Computed values

## trigonal AlBNP (P3m1), -3% equibiaxial strain in (0001)
PBE results
remark: without LO-TO splitting
maximum zone-center phonon frequency (no LO-TO splitting): 857 cm^-1

## Sn5SSe4 (R-3m)
PET-OMat-S (machine-learned potential) results
isotropic shear modulus μ (Hill approximation): 22.63 GPa
polycrystalline Young's modulus (Hill): 58.75 GPa
elastic constant C11: 78.03 GPa
elastic constant C12: 27.13 GPa
elastic constant C13: 40.76 GPa
elastic constant C33: 63.52 GPa

## orthorhombic Ag3Sb (Pmmn)
PBE+D3(BJ) results
remark: doubtful: it includes the strain energy of another functional's geometry
E_form: 0.02 eV/atom
observed: formation enthalpy -0.5199 kJ/mol (powder)

## tetragonal ordered MgS0.25Se0.25Te0.5 (I4/mmm)
PET-OMAD-S (machine-learned potential) results
speed of sound (shear waves, polycrystal): 2.784 km s⁻¹
Debye characteristic temperature from elastic data: 326.2 K